HSE gives LiTaO3 in P4/mbm a calculated Eg of 3.9 eV. Experimentally, LiTaO3 (R3c) has a band gap of 4.8 eV.

PET-OMat-S (machine-learned potential) gives face-centered cubic rubidium a bulk elastic modulus of 3 GPa. Measurements on Rb (bcc, Im-3m) find a bulk modulus of 2.5 GPa.

r²SCAN predicts that monoclinic Ag1 In1 in C2/m ((001) in-plane biaxial strain of +3%) (remark: doubtful) has a ΔE vs. the undeformed cell of 9.702 meV/atom.

MACE-MPA-0 (machine-learned potential) gives cubic Ni1 Ti1 Zn2 in Fm-3m a GH of 42.36 GPa, a Young's modulus (Voigt–Reuss–Hill average) of 114.0 GPa, a c11 of 135.6 GPa, a c12 of 117.2 GPa, a c44 of 101.2 GPa and a Hill-averaged Poisson ratio of 0.346.

PET-MAD-S 1.6+D3(BJ) (machine-learned potential) predicts that monoclinic ordered AuAlSe1.5Te0.5 in C2 has an enthalpy of formation of -0.5 eV per atom.

PET-OMat-S (machine-learned potential) gives orthorhombic Cr1 Mo1 Ru6 in Pmm2 a frequency of the lowest Γ-point optical mode (negative values denote imaginary frequencies) of 111.6 cm⁻¹.

SevenNet-l3i5 (machine-learned potential) gives wurtzite HgTe in P63mc a GH of 11.42 GPa, a Young's modulus (Voigt–Reuss–Hill average) of 30.74 GPa, a c11 of 48.13 GPa, a c12 of 28.55 GPa, a c13 of 21.47 GPa and a c33 of 61.40 GPa. When HgTe (F-43m) is measured, the shear modulus is 14.6 GPa (290 K, Hill average from single-crystal stiffnesses) and the Young's modulus is 39.4 GPa (290 K, Hill average from single-crystal stiffnesses).

GGA-PBE predicts that monoclinic ordered Mg0.4Zn0.6S0.6Se0.4 in Cm (in the Cd2Zn3S3Se2 lattice) has a calculated Eg of 1.3 eV.

rigid-ion Morse (force field) gives MgZn5O6 in Cm (-1.6% biaxial strain in the (001) plane) a ΔE vs. the undeformed cell of 3.202 meV/atom and a half-trace of the in-plane stress tensor (compression negative) of -2.774 GPa.

GGA-PBE predicts that thiospinel zinc thiochromite (-1% [001] uniaxial strain) has a magnetic moment of 0.9 μB/atom. Experimentally, unstrained ZnCr2S4 (Fd-3m) has a saturation moment per atom of 0.8571 μB (single crystal, in a saturating field, 1.5 K, pulsed-field magnetisation).

GGA-PBEsol gives cubic sodium oxide in Pn-3m a directional harmonic mean hole mass ⟨1/mh*⟩⁻¹ of 0.809 m_0.

GGA-PBEsol predicts that trigonal gadolinium oxide in P-3m1 (in the La2O3 lattice) has a mean NN distance of 2.415 Å and a mean distance d_avg of the 7 nearest atoms from the Gd site of 2.507 Å.

rev-vdW-DF2 gives MoPtS4 in P2/m an enthalpy of formation of -0.5 eV per atom.

GGA-PBEsol predicts that high quartz (silica) has a conduction-band effective mass of 0.52 m_0. When SiO2 (amorphous) is measured, the electron mass is 0.5 m_e (film, tunnelling effective mass, thermally grown thin oxide, Fowler-Nordheim tunnelling).

rev-vdW-DF2 predicts that trigonal Ge2 O5 Y2 in P-3m1 has a frequency of the lowest Γ-point optical mode (negative values denote imaginary frequencies) of -189.9 cm⁻¹.

PET-MAD-S 1.6 (machine-learned potential) gives tetragonal ordered W0.5Mo0.5O2 in P-421m a frequency of the lowest Γ-point optical mode (negative values denote imaginary frequencies) of 133.8 cm⁻¹.